Calculated properties

Calculations on V_La^{0} in La2Pd6Zn (space group P-3m1, No. 164) (27-site supercell) with SOGGA11 yield a mean density of states in a window of roughly ±0.4 eV centred on E_F of 0.436 states/eV per atom.
Calculations on RhAg6Au2 (space group Immm, No. 71) with PBEsol yield a mean density of states in a window of roughly ±0.4 eV centred on E_F of 0.464 states/eV per atom and an energy of mixing ΔE_mix (reference states: RhAu8 and RhAg8, both in space group I4/mmm) of -31.95 meV atom⁻¹.
With PBEsol, we obtain for Ge_B in SrInB2O6 (space group R-3, No. 148) (substitution level 1/8) a mean density of states in a window of roughly ±0.4 eV centred on E_F of 0.447 states/eV per atom.
Calculations on N substituting for O (site 3 of 3) in WTi3O8 (space group C2) (1 in 24) with r2SCAN yield a mean density of states in a window of roughly ±0.4 eV centred on E_F of 0.399 states/eV per atom, a spin polarisation in the vicinity of the Fermi level of 52.40 %, a M_tot per cell of 3.77 μB and a largest single-site spin moment (m_max) of 0.347 μB.
With r²SCAN+rVV10, we obtain for O_C in V4Au2CN (space group P-3m1, No. 164) (substitution level 1/4) a mean density of states in a window of roughly ±0.4 eV centred on E_F of 0.655 states/eV per atom.
With r2SCAN, we obtain for a neutral Te-on-S antisite in La8AsTe4S3 (space group R-3m) (32-atom cell) a mean density of states in a window of roughly ±0.4 eV centred on E_F of 0.472 states/eV per atom.
Calculations on Sc3Zr (space group C2/m, No. 12) with r²SCAN+SOC yield a mean density of states in a window of roughly ±0.4 eV centred on E_F of 1.497 states/eV per atom.
With BLYP, we obtain for CuMo7N8 (space group P3m1) (far pair) a mean density of states in a window of roughly ±0.4 eV centred on E_F of 0.451 states/eV per atom.
With PBEsol, we obtain for Zr_Ta in TaCo2Cu (space group P4/mmm, No. 123) (substitution level 1/8) (remark: doubtful: the average over energy may be far from the value at the Fermi level itself, and can even change the other way) a mean density of states in a window of roughly ±0.4 eV centred on E_F of 0.410 states/eV per atom.
Calculations on Ba4SbS2 (space group Cmcm, No. 63) with BEEF-vdW yield a mean density of states in a window of roughly ±0.4 eV centred on E_F of 0.568 states/eV per atom.
With rev-vdW-DF2, we obtain for Pd3Se2 (space group Cmcm, No. 63) a mean density of states in a window of roughly ±0.4 eV centred on E_F of 0.641 states/eV per atom.
With optB86b-vdW, we obtain for La_In^{0} in La2InSi2 (space group P4/mbm, No. 127) (30-site supercell) a mean density of states in a window of roughly ±0.4 eV centred on E_F of 0.539 states/eV per atom.
Calculations on a neutral Cu vacancy (site 3 of 3) in MgSc6Cu5 (space group Cmmm) (36-atom cell) with r²SCAN+D3(BJ) yield a mean density of states in a window of roughly ±0.4 eV centred on E_F of 0.752 states/eV per atom.
With HSE06, we obtain for Cd substituting for Mg in MgMoPt6 (space group P4/mmm) (1 in 4) a mean density of states in a window of roughly ±0.4 eV centred on E_F of 0.472 states/eV per atom.
Calculations on Sn_Sb in In4N2PSb (space group Amm2, No. 38) (substitution level 1/4) with vdW-DF2 yield a mean density of states in a window of roughly ±0.4 eV centred on E_F of 0.170 states/eV per atom.
Calculations on V_Sr^{0} in SrAgIn2 (space group Cmcm, No. 63) (32-site supercell) with PBEsol yield a mean density of states in a window of roughly ±0.4 eV centred on E_F of 0.415 states/eV per atom.
Calculations on a free-standing 2D crystal of PtTeSe4 with PBEsol yield a mean density of states in a window of roughly ±0.4 eV centred on E_F of 0.173 states/eV per atom.
Calculations on Zn substituting for Al (next to 2 Ir and 6 Rh) in IrRh5Al6 (space group C2/m) (1 in 18) with PBEsol yield a mean density of states in a window of roughly ±0.4 eV centred on E_F of 0.293 states/eV per atom.
Calculations on Hf_Cu^{0} in Hf4CuZn (space group P4/mcc, No. 124) (24-site supercell) with PBEsol yield a mean density of states in a window of roughly ±0.4 eV centred on E_F of 1.010 states/eV per atom.
Calculations on B_i^{0} in Mg2Th (space group Fd-3m, No. 227) (24-site supercell) with MS-PBEl yield a mean density of states in a window of roughly ±0.4 eV centred on E_F of 0.898 states/eV per atom.
Calculations on Ba6Os2N6O (space group R-3, No. 148) with vdW-DF yield a mean density of states in a window of roughly ±0.4 eV centred on E_F of 0.700 states/eV per atom, a spin polarisation in the vicinity of the Fermi level of 4.55 % and a largest single-site spin moment (m_max) of 0.200 μB.
Calculations on Nb_Ti (site 1 of 5) in titanium aluminide (space group P3m1, No. 156) (substitution level 1/20) with HSE12s yield a mean density of states in a window of roughly ±0.4 eV centred on E_F of 0.658 states/eV per atom.
Calculations on V_Sn^{0} in Pd5SnSi (space group P4/mmm, No. 123) (28-site supercell) with HISS yield a mean density of states in a window of roughly ±0.4 eV centred on E_F of 0.227 states/eV per atom.
Calculations on Co_Al (6-fold site) in Pt2Al3 (space group P-3m1, No. 164) (substitution level 1/18) with r2SCAN yield a mean density of states in a window of roughly ±0.4 eV centred on E_F of 0.212 states/eV per atom, a spin polarisation in the vicinity of the Fermi level of -4.25 %, a M_tot per cell of 2.366 μB and a largest single-site spin moment (m_max) of 2.156 μB.
With vdW-DF3-opt2, we obtain for Cd_Ge in Hf2Ge (space group I4/mcm, No. 140) (substitution level 1/8) a mean density of states in a window of roughly ±0.4 eV centred on E_F of 0.593 states/eV per atom.
Calculations on L12 trinickel aluminide with LDA yield a mean density of states in a window of roughly ±0.4 eV centred on E_F of 1.069 states/eV per atom, a spin polarisation in the vicinity of the Fermi level of -14.16 % and a largest single-site spin moment (m_max) of 0.165 μB. Experiment gives Ni3Al (Pm-3m) an ordered moment of 0.075 μB (cubic Cu3Au type (L1_2), for Ni, magnetisation).
Calculations on Cu_Zn in Ba3Au2Zn2P4 (space group P-3m1, No. 164) (substitution level 1/8) with r2SCAN yield a mean density of states in a window of roughly ±0.4 eV centred on E_F of 0.092 states/eV per atom.
Calculations on Ni_Rh in Ba2RuRhGe2 (space group P-4m2, No. 115) (substitution level 1/4) with WC yield a mean density of states in a window of roughly ±0.4 eV centred on E_F of 0.606 states/eV per atom.
Calculations on Mg_Si in MnP-type platinum silicide (substitution level 1/16) with r²SCAN+SOC yield a mean density of states in a window of roughly ±0.4 eV centred on E_F of 0.219 states/eV per atom.
With r2SCAN, we obtain for H_i^{0} in V13Cr3 (space group Amm2, No. 38) (32-site supercell) a mean density of states in a window of roughly ±0.4 eV centred on E_F of 1.263 states/eV per atom.
Calculations on a neutral Co vacancy in Mo6CoPt (space group P4/mmm) (32-atom cell) with PBEsol yield a mean density of states in a window of roughly ±0.4 eV centred on E_F of 0.996 states/eV per atom, a spin polarisation in the vicinity of the Fermi level of -5.51 %, a M_tot per cell of 1.758 μB and a largest single-site spin moment (m_max) of 0.613 μB.
Calculations on V_Mo^{0} (site 3 of 3) in ZrMo3S7Te (space group P3m1, No. 156) (36-site supercell) with r²SCAN+D3(BJ) yield a mean density of states in a window of roughly ±0.4 eV centred on E_F of 0.295 states/eV per atom.